Formula & Symmetry & Case & observed & Theory & Result \\
\hline
TiWRuAg & P4mm & - & - & GGA-PBEsol & bulk elastic modulus 183 GPa \\
antifluorite Be$_{2}$C & - & +0.8% [111] uniaxial strain & unstrained Be2C (Fm-3m): volume = 6.77 Å³/atom (diffraction) & PET-OMAD-S+D3(BJ) (machine-learned potential) & mean atomic volume 6.5 Å^3/atom \\